DFT-r2SCAN run on delafossite PdCoO2 [R-3m], +2.4% biaxial strain in the (0001) plane finished: calculated band-gap energy = 0.00 eV [expt.: unstrained PdCoO2 (R-3m): band gap = 0 eV (a metal, no gap)]
HSE12 run on Ca4N2HCl [R-3m] finished: calculated band-gap energy = 3.57 eV
r2SCAN+SOC run on Be1 Cd4 Te6 Zn1 [No. 8] finished: calculated band-gap energy = 1.36 eV
MS1 run on Mg6 O8 Ti1 [No. 225], +1.5% strain applied along the [001] axis finished: calculated band-gap energy = 4.21 eV
optPBE-vdW run on As1 F6 Ni1 Rb1 [No. 143], at the lattice parameters of RbNiSbF6 finished: calculated band-gap energy = 1.59 eV
DFT-HSE06 run on N3 Y1 Zr2 [No. 139], (001) plane strained biaxially by +0.5% finished: calculated band-gap energy = 0.00 eV
DFT-HSE06 run on Cu6 Ti2 W1 [No. 191] finished: calculated band-gap energy = 0.00 eV
DD-RSH-CAM run on Al3 N6 Sc2 Y1 [No. 156] finished: calculated band-gap energy = 1.56 eV